Calculated properties

Formula & Space group & System & Method & V/N [Å^3/atom] & measured \\
\hline
monoclinic ordered Hf0.25Zr0.75S0.5Se1.5 & Pm, monoclinic & - & PET-MAD-S 1.6+D3(BJ) (machine-learned potential) & 24.8 & - \\
cubic Pd2PtFe & Fm-3m, cubic & 6 GPa & PET-OMat-S (machine-learned potential) & 14.5 & - \\
cubic Fe2Ni & Fm-3m, cubic & - & PET-OMat-S (machine-learned potential) & 13.5 & - \\
wurtzite copper monochloride & - & ε_[1-100] = -2%, uniaxial & GFN1-xTB (tight binding) & 20.8 & unstrained CuCl (P63mc): volume 21.25 Å³/atom (diffraction) \\